1. NbO₂Cl (No. 62): r²SCAN+D4 net magnetic moment 0.0 μB/atom
2. YC3 (Cmcm): r²SCAN volume 12 Å³/atom
3. Nb₂ReRh (No. 225): r²SCAN density 12.20 g/cm³, energy above competing phases 140 meV/atom, cohesive energy 6.73 eV/atom, states at Fermi level 0.66 per eV per atom
4. Tl₃NbMo₂S₆ (No. 189): vdW-DF3-opt2 net magnetic moment 0.0 μB/atom
5. RbSnF₃ (No. 62): HSE calculated band gap 4.5 eV
6. Bi(NH₂)Se (No. 71): optB86b-vdW density 5.59 g/cm³, energy above competing phases 129 meV/atom
7. ordered In₀.₅Al₀.₅Te (No. 31): r²SCAN electronic permittivity 11.95
8. NaPb₂ (No. 191): r²SCAN volume 30 Å³/atom
9. layered hexagonal AlN (P63/mmc): HSE calculated least direct gap 4.77 eV, density 3.52 g/cm³, energy above competing phases 107 meV/atom; vs observed: AlN (F-43m): smallest direct gap = 5.93 eV (film, spectroscopic ellipsometry); AlN (point group 6mm, P63mc): density = 3.26 g/cm³
10. CsLuO₂ (No. 160): r²SCAN density 7.96 g/cm³, energy above competing phases 33 meV/atom, cohesive energy 5.51 eV/atom; vs observed: CsLuO2 (phase not stated): density = 7.8 g/cm³
11. high-temperature monoclinic BiPO₄: r²SCAN+D4 volume 13 Å³/atom; vs observed: volume = 13.44 Å³/atom (diffraction)
12. BaSb₂O₄ (No. 12): r²SCAN density 4.88 g/cm³, cohesive energy 4.63 eV/atom
13. NaBa₂NH₂ (No. 164): r²SCAN+rVV10 density 4.12 g/cm³, energy above competing phases 73 meV/atom, cohesive energy 3.04 eV/atom
14. PdBe5 (F-43m): GGA-PBEsol ratio of the highest to the lowest resistivity by direction 1.00, phonon-limited resistivity at 300 K along the best direction 26.72 μΩ cm, resistivity at 300 K of a square wire 8 nm wide 65.8 μΩ cm, Drude lifetime of the electrons at 300 K 20.6 fs, plasma energy in PBEsol 2.98 eV, phonon-limited resistivity at 77 K by Ziman's formula 1.81 μΩ cm
15. AgWO₃ (No. 221): r²SCAN least plasma energy over polarisations 5.10 eV, share of sunlight that a flat surface absorbs 38 %, plasmonic quality −ε1/ε2 at 633 nm 2.39, reflectance at 633 nm 70 %, transmittance of daylight through a film 10 nm thick 92 %, contrast of the reflectance between polarisations at 633 nm 0 points
16. ScMo2C3 (P63/mmc): r²SCAN formation energy -0.4 eV/atom